Computed values

PbHf2KSe6 in C2/c by r2SCAN -> average first-shell bond length around the Se site 2.743 Å
ZrAs2O6F2 in P-3m1 by SevenNet-0+D3(BJ) (machine-learned potential) -> lowest Γ-point phonon frequency excluding acoustic modes (imaginary reported as negative) -31.06 cm-1
In2Au3PdCa2 in P3m1, at 2 GPa by PBEsol -> density of electronic states g(E) within roughly 0.2 eV on either side of the Fermi level 0.469 states/eV per atom
IrMoTaSc in F-43m by PET-OMat-S (machine-learned potential) (remark: without LO-TO splitting) -> highest-frequency Γ mode without LO–TO splitting 264 cm-1
GaBr2I in P6_3/mmc by PBEsol -> mean atomic volume 38.4 Å^3/atom
Ag2ZnGa2S5 in Cm, -1% biaxial strain in the (001) plane by PET-MAD-S 1.6 (machine-learned potential) -> elastic strain energy 1.073 meV per atom, average in-plane stress (σ_xx + σ_yy)/2 (tensile > 0) -0.810 GPa
Cu2NiBa in R3m, +2% biaxial strain in the (0001) plane by r2SCAN -> ε_zz (z normal to the (0001) plane) -0.787 %
CO2 in C2/c, at 6 GPa by SevenNet-l3i5+D3(BJ) (machine-learned potential) -> mean atomic volume 10.8 Å^3/atom [observed: CO2 (Pa-3) at ambient pressure: volume 14.82 Å³/atom (150 K, diffraction)]
Zn2Ga3AlO8 in R-3m by MACE-MPA-0+D3(BJ) (machine-learned potential) -> elastic tensor component C44 69.48 GPa, Poisson's ratio from the Hill-averaged bulk and shear moduli 0.309, polycrystalline P-wave velocity 7.063 km s⁻¹, polycrystalline shear wave velocity 3.713 km s⁻¹, Debye temperature from elastic wave velocities 567.2 K
In5Te6 in C2/m by LDA -> mean atomic volume 29.5 Å^3/atom
Rh7Ag in Fm-3m by PBEsol+DMFT -> largest persistent d-electron local moment in the paramagnet 0.189 Bohr magnetons, highest instantaneous on-site magnetic moment of the d electrons 1.342 Bohr magnetons, quasiparticle mass enhancement factor m*/m_b 1.270
Ga5CoU in P4/mmm, +1% biaxial strain in the (001) plane by PBEsol -> density of electronic states g(E) within roughly 0.2 eV on either side of the Fermi level 0.625 states/eV per atom, elastic strain energy 2.251 meV per atom, average in-plane stress (σ_xx + σ_yy)/2 (tensile > 0) 2.192 GPa
BiOF in R-3m by r2SCAN -> Voigt–Reuss–Hill shear modulus 36.09 GPa, polycrystalline Young's modulus (Hill) 94.03 GPa, elastic tensor component C11 150.0 GPa, elastic tensor component C12 63.58 GPa, elastic tensor component C13 50.96 GPa
Zr3MgC2 in P6_3/mmc by PET-OMat-S (machine-learned potential) -> K_0 103 GPa
AuIn2 in Pnma, -2% biaxial strain in the (010) plane by r2SCAN -> density of electronic states g(E) within roughly 0.4 eV on either side of the Fermi level 0.381 states/eV per atom, average in-plane stress (σ_xx + σ_yy)/2 (tensile > 0) -1.321 GPa
wurtzite CdTe in P63mc, +2.4% shear strain between [11-20] and [1-100] by DSH -> computed minimum direct band gap 1.647 eV [observed: CdTe (P63mc): band gap 1.47 eV (film, UV-Vis absorption)]